Calculated properties

| compound | symmetry | method | remark | highest zone-center phonon frequency [cm-1] | experiment |
|---|---|---|---|---|---|
| delafossite CuFeO2 | R-3m | revPBE | without LO-TO splitting | 607 | highest zone-centre phonon = 692.3 cm⁻¹ (rhombohedral delafossite, single crystal, Raman spectroscopy) |
| monoclinic gallium(III) sulfide | Cc, no. 9 | rVV10 | without LO-TO splitting | 372 | highest zone-centre phonon = 411 cm⁻¹ (powder, infrared spectroscopy) |
| cobalt triantimonide skutterudite | - | PET-MAD, harmonic, on a structure that the potential relaxed and DFT didn't | without LO-TO splitting | 263 | highest zone-centre phonon = 275 cm⁻¹ (infrared reflectivity) |
| monoclinic dicopper tin trisulfide | - | RPBE | without LO-TO splitting | 318 | - |
| cubic silver molybdate | - | AM05 | without LO-TO splitting | 840 | highest zone-centre phonon = 873 cm⁻¹ (powder, micro-Raman) |
| perovskite potassium magnesium fluoride | - | r2SCAN | without LO-TO splitting | 475 | highest zone-centre phonon = 498 cm⁻¹ (cubic perovskite, highest of three infrared-active f1u modes, infrared absorption) |
| Cu2CoSnS4 (copper cobalt tin sulfide) | I-42m, no. 121 | B3LYP | without LO-TO splitting | 332 | - |
| γ-copper(I) iodide | F-43m, no. 216 | r2SCAN0 | without LO-TO splitting | 126 | highest zone-centre phonon = 133 cm⁻¹ (single crystal, 80 K, Raman) |
| rock-salt RbBr | Fm-3m | HSE06 | without LO-TO splitting | 80 | RbBr (Fm-3m): highest zone-centre phonon = 88 cm⁻¹ (film, far-infrared transmission) |
| rock-salt rubidium fluoride | Fm-3m, no. 225 | PBE+D3 | without LO-TO splitting | 146 | highest zone-centre phonon = 156 cm⁻¹ (far-infrared reflection) |
| Aurivillius-phase strontium bismuth niobate | Cmc21, no. 36 | r2SCANh | without LO-TO splitting | 904 | - |
| Cs2SO4 (cesium sulfate) | Pnma, no. 62 | vdW-DF2 | without LO-TO splitting | 1014 | - |
| wolframite nickel tungstate | - | rVV10 | without LO-TO splitting | 814 | highest zone-centre phonon = 890 cm⁻¹ (wolframite, monoclinic P2/c, powder, Raman spectroscopy) |
| ceria (CeO2) | Fm-3m, no. 225 | PBE | without LO-TO splitting | 417 | highest zone-centre phonon = 465 cm⁻¹ (fluorite) |
| 2H-SnS2 | P-3m1 | revPBE | it relaxed far from the starting structure; without LO-TO splitting | 333 | highest zone-centre phonon = 339 cm⁻¹ (single crystal, room-temperature far-infrared reflectivity) |
| Na2IrO3 | C2/m | BEEF-vdW | without LO-TO splitting | 524 | - |
| FePS3 | C2/m | PBEsol | without LO-TO splitting | 504 | highest zone-centre phonon = 580 cm⁻¹ (at room temperature, by Raman scattering, on a single crystal) |
| RbClO3 (rubidium chlorate) | R3m, no. 160 | optB86b-vdW | without LO-TO splitting | 879 | - |
| delafossite CuInO2 | R-3m | AM05 | without LO-TO splitting | 652 | highest zone-centre phonon = 678 cm⁻¹ (3-layer polytype, powder, Raman) |
| zinc-blende gallium nitride | F-43m, no. 216 | vdW-DF-cx | without LO-TO splitting | 534 | highest zone-centre phonon = 552 cm⁻¹ |
| Ti2InC MAX phase | - | r2SCAN+rVV10 | without LO-TO splitting | 639 | - |
| BaMnO3 (barium manganite) | P63mc, no. 186 | revTPSS | without LO-TO splitting | 660 | highest zone-centre phonon = 663 cm⁻¹ (polycrystal, 300 K, infrared reflectivity) |
| rock-salt tin telluride | - | SCAN | negative for an imaginary frequency, so the structure is unstable in this method; without LO-TO splitting | -55 | zone-centre TO phonon = 25.8 cm⁻¹ (rock salt, 4 K) |
| BiTeI (bismuth telluroiodide) | P3m1, no. 156 | PBEsol, harmonic, on the crystal relaxed again in that | without LO-TO splitting | 150 | highest zone-centre phonon = 150 cm⁻¹ (trigonal layered ambient-pressure phase, single crystal, polarised Raman spectroscopy) |